First-principles data

GeSi2O6 [C2] by r²SCAN => calculated bandgap 5.58 eV
NaLaTi2O6 (sodium lanthanum titanium oxide) [Imm2] by HSE06 => calculated bandgap 3.46 eV
intermetallic TaCoNiAl [P4mm] by r²SCAN => calculated bandgap 0.00 eV
Hf2PbSiO8 [I-4m2] by HSEsol => calculated bandgap 3.67 eV
Ta2O5 (tantalum oxide) [Cmmm] by optB88-vdW => calculated bandgap 2.19 eV [expt.: Ta2O5 (phase not stated): band gap = 3.85 eV (crystalline)]
SnGeO4 [P321] by PBE0@PBE => calculated bandgap 4.76 eV
Zn2SSe [P3m1], under biaxial strain of -2.4% in the (0001) plane by HSE06@PBE => calculated bandgap 2.53 eV
vacancy-ordered double perovskite Cs2HfI6 by LAK => calculated bandgap 2.64 eV
In3GaN4 (indium gallium nitride) [P3m1], under biaxial strain of +1.5% in the (0001) plane, other dimensions fixed by HSE06 => calculated bandgap 0.92 eV
anatase TiO2, under biaxial strain of +1.5% in the (001) plane by r2SCAN0 => calculated bandgap 4.55 eV [expt.: unstrained TiO2 (anatase, I41/amd): band gap = 3.2 eV]
WMoS4 (tungsten molybdenum sulfide) [P-6m2], under biaxial strain of +1% in the (0001) plane by LDA => calculated bandgap 0.72 eV [expt.: unstrained WMoS4 (alloy, P63/mmc): band gap = 1.4 eV (photoluminescence at ambient conditions)]
BiInS3 (bismuth indium sulfide), free-standing 2D crystal, fixed BiInSe3 cell by PBE => calculated bandgap 1.18 eV
FeCo3Pd2 [P3m1] by r²SCAN => calculated bandgap 0.00 eV
BaSrTi2O6 (barium strontium titanium oxide) [I4mm], strained +5.4% in shear between [100] and [001] by r2SCANh (remark: doubtful: the cells may differ in a second way, such as a distortion that only some of them made, so their differences needn't come from the stated change) => calculated bandgap 3.22 eV [expt.: Ba0.5Sr0.5TiO3 (alloy, Pm-3m): optical gap = 3.96 eV (film)]
Hf2ZrSiO8 [I-4m2] by TPSS => calculated bandgap 4.35 eV
HfCoB2 (hafnium cobalt boride) [I-4m2] by PBEsol => calculated bandgap 0.00 eV
W2SiN [P4/mmm], fixed Nb2SiN cell by PBEsol => calculated bandgap 0.00 eV
Pb2ZrTaO6 (lead zirconium tantalum oxide) [P4/mmm] by r²SCAN => calculated bandgap 0.00 eV
ScTaPt2Ga2 [Pmc21] by PBEsol => calculated bandgap 0.00 eV
Zr3Ge3N8 [C2], under biaxial strain of +1% in the (100) plane, other dimensions fixed by B3LYP => calculated bandgap 3.16 eV
In4AlGaAs4Sb2 [P3m1] by r²SCAN => calculated bandgap 0.16 eV
W3MoSe8 (tungsten molybdenum selenide) [P-6m2], +2% uniaxial strain parallel to [11-20] by rev-vdW-DF2 => calculated bandgap 0.85 eV
MgPbF6 [P4/mmm], at 6 GPa by r²SCAN => calculated bandgap 0.00 eV
AlBAs2, free-standing 2D crystal by PBEsol+SOC => calculated bandgap 1.44 eV